Simulation summary

## 2H-aluminum nitride, -0.8% (10-10) biaxial strain
DFT (PBEsol) results
static dielectric constant ε_0: 8.5
experiment: unstrained AlN (P63mc): static permittivity 8.7 (at 10 GHz)

## orthorhombic LiGaAsCl (No. 24), +2% (010) biaxial strain
PET-MAD-S 1.6+D3(BJ) (machine-learned potential) results
remark: without LO-TO splitting
highest Γ-point phonon frequency: 338 cm^-1

## tetragonal Hf2CN (No. 123), -2.4% (001) biaxial strain
DFT (PBEsol) results
remark: without LO-TO splitting
highest Γ-point phonon frequency: 616 cm^-1

## trigonal In2GaAl5N8 (No. 156), -0.8% (0001) biaxial strain
DFT (PBE) results
m_e*: 0.24 m_e

## rhombohedral Sr2LaRuO6 (No. 148)
HSE06@PBE results
maximum spin magnetic moment on a single atom: 2.022 Bohr magnetons

## tetragonal Mg2Zn3O5 (No. 119), at 12 gigapascals
DFT (PBE) results
relative volume change: -7.872 %

## trigonal Co3Al (No. 164)
DFT (PBE) results
enthalpy of formation: -0.07 eV/atom

## orthorhombic TiWSn4 (No. 43)
revTPSS results
mean density of states in a window of roughly ±0.4 eV centred on E_F: 0.565 states/eV per atom

## InS (Fm-3m)
DFT (PBEsol) results
mean density of states in a window of roughly ±0.2 eV centred on E_F: 0.486 states/eV per atom
mean magnitude of the group velocity on the Fermi surface: 7.906 10⁵ m/s
Hill-averaged shear modulus G_H: 15.08 GPa
modulus of elasticity (Hill average): 42.11 GPa
elastic stiffness c11: 85.85 GPa
elastic stiffness c12: 59.09 GPa

## trigonal thallium pyrovanadate (No. 164), ε = +2% along [1-100], all other strain components zero
PW91 results
direction-averaged hole mass m_h (harmonic mean): 0.732 m_e

## Cr3Si-type Nb3Sb, uniaxially strained by +1.6% along [001]
DFT (r2SCAN) results
calculated band gap: 0.00 eV
experiment: unstrained Nb3Sb (A15, Pm-3n): band gap 0 eV (a metal, no gap)

## tetragonal Ni2IrCuAl2 (No. 115)
MACE-MPA-0 (machine-learned potential) results
remark: without LO-TO splitting
highest Γ-point phonon frequency: 366 cm^-1

## orthorhombic ZrTaC2 (No. 25), -2.25% (001) biaxial strain
DFT (PBEsol) results
unit cell dimension a: 3.145 Å
b: 4.435 Å
c: 9.800 Å
crystallographic density D_x: 10.80 g/cc
average nearest-neighbor distance: 2.218 Å
shortest C nearest-neighbour distance: 2.218 Å

## YAlO3 (R-3c)
PW91 results
enthalpy of formation: -3.43 eV/atom
experiment: YAlO3 (perovskite, Pnma): formation enthalpy -1813.4 kJ/mol (298 K)

## tetragonal MgVPCl (No. 123)
revPBE results
maximum spin magnetic moment on a single atom: 2.524 Bohr magnetons

## alpha-quartz germanium oxide (No. 152)
DFT (PBEsol) results
cell volume per atom: 13.6 Å3/atom
experiment: volume 13.53 Å³/atom (diffraction)

## cubic gadolinium mononitride (No. 225), at 12 gigapascals
hybrid DFT (HSE06) results
maximum spin magnetic moment on a single atom: 6.880 Bohr magnetons
experiment: GdN (Fm-3m): ordered moment 7 μB (film, 79.4 nm, for Gd, SQUID saturation magnetisation)

## hexagonal La2Sn (No. 194)
DFT (PBE) results
mean density of states in a window of roughly ±0.2 eV centred on E_F: 1.753 states/eV per atom
Hill-averaged shear modulus G_H: 17.32 GPa
modulus of elasticity (Hill average): 46.22 GPa
elastic stiffness c11: 67.23 GPa
elastic stiffness c12: 45.46 GPa
elastic stiffness c13: 27.90 GPa

## orthorhombic NiCu3 (No. 65), at 6 gigapascals
AM05 results
mean density of states in a window of roughly ±0.2 eV centred on E_F: 0.488 states/eV per atom
mean magnitude of the group velocity on the Fermi surface: 5.619 10⁵ m/s

## KEuAu2As2 (P-3m1)
DFT (PBEsol) results
crystallographic density D_x: 8.225 g/cc
average nearest-neighbor distance: 2.801 Å
unit cell dimension a: 4.362 Å
c: 9.002 Å
Au-site bond length averaged over the 3 nearest neighbours: 2.519 Å

## hexagonal TiNbAlC (No. 187), +0.5% (0001) biaxial strain
DFT (PBEsol) results
mean density of states in a window of roughly ±0.2 eV centred on E_F: 0.353 states/eV per atom
E(ε) − E(0): 0.801 meV/atom
direction-averaged in-plane stress σ_ip (positive for tension): 1.774 GPa

## Cu2SeTe, freestanding sheet
DFT (r2SCAN) results
enthalpy of formation: -0.09 eV/atom

## trigonal VSnS2Se2 (No. 156)
PBE+D3(BJ) results
unit cell dimension a: 3.549 Å
c: 11.78 Å
crystallographic density D_x: 5.064 g/cc
average nearest-neighbor distance: 2.519 Å
shortest S nearest-neighbour distance: 2.395 Å
maximum first-shell S–neighbour separation r_max: 2.557 Å

## monoclinic TaNbMo2 (No. 12)
DFT (PBEsol) results
enthalpy of formation: -0.09 eV/atom

## orthorhombic RbCeOSe (No. 25)
DFT (PBEsol) results
cell volume per atom: 30.5 Å3/atom

## tetragonal Cd4ZnSe5 (No. 119)
DFT (r2SCAN) results
unit cell dimension a: 4.257 Å
c: 30.44 Å
crystallographic density D_x: 5.478 g/cc
average nearest-neighbor distance: 2.602 Å

## orthorhombic BaSrCoNiO5 (No. 47), at 8 gigapascals
DFT (r2SCAN) results
net magnetization: 0.49 μ_B/atom

## α-Ti3C2Al
SCAN results
mean density of states in a window of roughly ±0.4 eV centred on E_F: 0.301 states/eV per atom

## trigonal W2MoS6 (No. 156), -3% (0001) biaxial strain
GFN1-xTB (tight binding) results
remark: doubtful: it relaxed to a cell whose proportions differ from the given one's by over 8%
cell volume per atom: 16.2 Å3/atom

## rock-salt silver(I) iodide, +0.8% (001) biaxial strain
GFN1-xTB (tight binding) results
calculated E_g (direct): 3.244 eV
experiment: unstrained AgI (P63mc): band gap 2.8 eV

## tetragonal CSi5N8 (No. 82), uniaxially strained by -0.5% along [001]
GFN1-xTB (tight binding) results
direction-averaged hole mass m_h (harmonic mean): 2.354 m_e
E(ε) − E(0): 0.163 meV/atom
σ_uniaxial (tensile > 0): -1.150 GPa

## rhombohedral SnSiGe2 (No. 160)
DFT (PBEsol) results
enthalpy of formation: 0.08 eV/atom